DFT results

compound, symmetry, case, theory, remark, result, experimental value
GaY2BN4, "P3m1, no. 156", -, GGA-PBEsol, -, hole conductivity effective mass (directional harmonic mean) 1.296 mₑ, -
ordered Cd0.25Zn0.75O, "Amm2, no. 38", -, PBE+D4, without LO-TO splitting, highest optical phonon frequency at Γ 567 1/cm, -
B2 AuCd, Pm-3m, "+2.4% biaxial strain in the (001) plane, other dimensions held", LDA+SOC, -, "near-Fermi-level density of states (DOS, window half-width ≈ 0.2 eV) 0.250 states/eV per atom; avg. Fermi velocity v_F 14.63 10⁵ m/s", -
ZnSe, -, under uniaxial strain of +1.2% in the [110] direction, HSE06@PBE, -, calculated band-gap energy 2.31 eV, "unstrained ZnSe (cubic, F-43m): band gap = 2.8 eV"
ordered Cd0.5Zn0.5Se, "P3m1, no. 156", under uniaxial strain of +1.5% in the [0001] direction, GGA-PBEsol, -, electron effective mass 0.06 mₑ, -
ordered Ge0.5Si2.5N4, "Pm, no. 6", under biaxial strain of -1% in the (001) plane, HSE06@PBE, -, calculated band-gap energy 5.76 eV, -
CaAg, "Cmcm, no. 63", -, PET-OMat-S (machine-learned potential), -, formation energy from the elements -0.34 eV atom⁻¹, "formation enthalpy = -56 kJ/mol, or -0.29 eV per atom (by solution calorimetry)"
MgZn3O4, Cm, +1.8% shear strain between [010] and [100], DFT-LDA, -, calculated E_g^dir 1.211 eV, "MgZn3O4 (alloy, P63mc): band gap = 3.83 eV (film, optical absorption)"
Sc2CaS4, "Fd-3m, no. 227", -, GGA-PBEsol, -, electron effective mass 0.61 mₑ, -
Mn7FeNi8, "Fmmm, no. 69", -, PET-OMat-S (machine-learned potential), -, softest optical mode frequency at q = 0 (negative if unstable) 102.0 1/cm, -
Na2PF, "P-6m2, no. 187", pressurized to 5 GPa, GGA-PBE, -, "near-Fermi-level density of states (DOS, window half-width ≈ 0.2 eV) 0.136 states/eV per atom", -
Al2ScInN4, P2/m, -, r²SCAN, -, minimum distance from Al to its nearest neighbors 2.069 angstrom; maximum first-shell Al–neighbour separation r_max 2.110 angstrom, -